Simulation summary

Compound; Space group; lab value; Functional; Modulus of elasticity in shear (isotropic) [GPa]; E_iso [GPa]; Effective isotropic Poisson ratio; C11 [GPa]; C12 [GPa]; C13 [GPa]
chromium gallium carbide (Cr₂GaC); P6₃/mmc; -; r2SCAN0; 103; 250; 0.213; 301; 92.1; 61.9
rock-salt TiC; Fm-3m; shear modulus 192.9 GPa (isotropic average), Young's modulus 451 GPa (fcc), Poisson's ratio 0.19, C11 524.5 GPa (single crystal, 298 K), C12 113 GPa; r2SCAN0; 217; 519; 0.195; 565; 143; 143